{"formula": "Pb₄TiO₁₀", "sg": "#2", "xc": "DFT-r2SCAN", "crystallographic density Dx [g/cm3]": 8.66, "decomposition energy (negative if stable) [meV per atom]": 32, "cohesive energy Ec [eV per atom]": 4.36}
{"formula": "GaSbO₄", "sg": "#65", "xc": "DFT-r2SCAN", "heat of formation [eV per atom]": -1.79}
{"formula": "Hf3Ge", "sg": "P42/n", "xc": "DFT-HSE06", "theoretical band gap Eg [eV]": 0.00, "measured": "band gap = 0 eV (metallic, no gap)"}
{"formula": "Mg₈Tl (411) surface", "sg": "#139", "xc": "DFT-r2SCAN", "surface energy σ [J/m2]": 0.66}
{"formula": "RhPtBeZn (100) surface", "sg": "#216", "xc": "DFT-r2SCAN", "WF [eV]": 4.59}
{"formula": "Hf2TaGe2", "sg": "P4/mbm", "xc": "DFT-r2SCAN", "modulus of elasticity in shear [GPa]": 104, "Young's modulus [GPa]": 258}
{"formula": "PbHf₂₄Ge₇O₆₄", "sg": "#111", "xc": "DFT-r2SCAN", "crystallographic density Dx [g/cm3]": 9.55, "decomposition energy (negative if stable) [meV per atom]": 23, "cohesive energy Ec [eV per atom]": 7.06}
{"formula": "Al₂Si₄O₁₀(O₂)", "sg": "#2", "xc": "r2SCAN+rVV10", "heat of formation [eV per atom]": -2.90}
{"formula": "La₂TaN₃", "sg": "#15", "xc": "DFT-r2SCAN", "elongation of the equilibrium morphology": 1.02, "flatness of the equilibrium crystal shape": 1.04, "relative area of the most exposed facet family in the Wulff construction [%]": 19, "Wulff-averaged surface energy [J/m2]": 1.158, "E_form (5 nm NP) [eV per atom]": -1.357, "Wulff crystal sphericity": 0.93}
{"formula": "Cu₂BeGeTe₄", "sg": "#82", "xc": "r2SCAN+rVV10", "volume [Å^3/atom]": 25.2}
{"formula": "Ce₄Ni₃Ga", "sg": "#25", "xc": "DFT-r2SCAN", "remark": "the magnetic order is undecided", "maximum local magnetic moment [Bohr magnetons]": 0.91, "magnetization [T]": 0.28, "magnitude of the spin polarization at the Fermi level [%]": 60, "energy advantage of parallel spin alignment over the best alternative arrangement [meV per magnetic atom]": 0.0}
{"formula": "Sc₂Ti₂O₇ (110) surface", "sg": "#227", "case": "against: CdTe", "xc": "r2SCAN+rVV10", "remark": "a learned potential puts a cut that couldn't be used 0.70 J/m² lower; the crystal distorts in a learned potential", "ionization potential (semilocal DFT) [eV]": 5.34, "electron affinity χ from a semilocal functional [eV]": 2.56}
{"formula": "MgCdSe₂", "sg": "#115", "case": "neutral missing Mg atom", "xc": "DFT-r2SCAN", "change in net spin moment caused by a single vacancy [Bohr magnetons]": 0.00}
{"formula": "RhNb₉Se₂₀", "sg": "#2", "xc": "r2SCAN+rVV10", "modulus of elasticity in shear [GPa]": 25, "Young's modulus [GPa]": 61}
{"formula": "K2MgHfO4", "sg": "P2/m", "xc": "DFT-r2SCAN", "volume [Å^3/atom]": 13.5}
{"formula": "KLi2AsSe4", "sg": "I-42m", "xc": "r2SCAN+rVV10", "volume [Å^3/atom]": 25.2}
{"formula": "LiTeBr₄", "sg": "#2", "xc": "DFT-HSE06", "theoretical Eg^dir [eV]": 2.28, "theoretical band gap including spin-orbit coupling [eV]": 2.18}
{"formula": "MgAl₂GeN₄ (010) surface", "sg": "#31", "xc": "DFT-r2SCAN", "surface energy σ [J/m2]": 1.99}
{"formula": "CaMnF₅", "sg": "#15", "xc": "r2SCAN+U", "bulk modulus B0 [GPa]": 74}
{"formula": "Ca₂Ga₃", "sg": "#43", "case": "C interstitial", "xc": "DFT-r2SCAN", "remark": "sensitive to the k-mesh", "C–host binding energy for a single guest atom [eV]": -1.78}
{"formula": "ErBi₃O₆ (112̄0) surface", "sg": "#148", "xc": "DFT-r2SCAN", "surface energy σ [J/m2]": 0.24}
{"formula": "CaBe₈Cd₇Ge₁₆P₃₂ (211) surface", "sg": "#82", "xc": "DFT-r2SCAN", "surface energy σ [J/m2]": 0.76}
{"formula": "Cu₃Sn (010) surface", "sg": "#63", "xc": "RPBE", "adsorption energy of atomic sulfur at the GGA-RPBE level [eV]": -0.834}
{"formula": "Ta₄Ru (112̄0) surface", "sg": "#166", "xc": "DFT-r2SCAN", "remark": "on (11−20), with the saddle 0.53 eV below the gas", "ΔE‡_diss from H₂O(g) (r²SCAN) [eV]": 0.00}
{"formula": "Hg₃Cd₁₁", "sg": "#71", "xc": "DFT-r2SCAN", "crystallographic density Dx [g/cm3]": 9.58, "decomposition energy (negative if stable) [meV per atom]": 36, "cohesive energy Ec [eV per atom]": 0.91, "density of states at the Fermi level [per eV per atom]": 0.33}
{"formula": "cubic ZrMo₂O₈", "sg": "#198", "xc": "DFT-HSE06", "theoretical Eg^dir [eV]": 4.92}
{"formula": "KMnF₄", "sg": "#14", "xc": "DFT-HSE06", "theoretical band gap Eg [eV]": 3.99}
{"formula": "MnV₂O₅", "sg": "#63", "xc": "r2SCAN+U+rVV10", "volume [Å^3/atom]": 11.3}
{"formula": "Zn₄SeS₃", "sg": "#121", "xc": "a calculation of effective masses (r2SCAN on HSE06's structure, without spin-orbit coupling)", "electron density-of-states effective mass [m0]": 0.18, "DOS effective mass md* for holes [m0]": 2.23, "⟨mh*⟩ [m0]": 0.78, "minimum interband spacing to the next-higher band over near-edge electron states [eV]": 1.21, "lightest principal electron mass [m0]": 0.18, "m*e along the heaviest axis [m0]": 0.18}
{"formula": "Hg₂CdTe₂Se", "sg": "#36", "xc": "HSE06+D3", "volume [Å^3/atom]": 31.5}
{"formula": "US₂O₉", "sg": "#2", "xc": "r2SCAN+rVV10", "modulus of elasticity in shear [GPa]": 18, "Young's modulus [GPa]": 45}
{"formula": "NbSeS", "sg": "#164", "xc": "r2SCAN+rVV10", "modulus of elasticity in shear [GPa]": 28, "Young's modulus [GPa]": 71}